How well do first-principles methods describe C16H16CuN2O10 (P-1)?

Volume: calculated: r²SCAN+rVV10 9.36 Å³/atom | experiment: 10.16 Å³/atom (296 K, diffraction)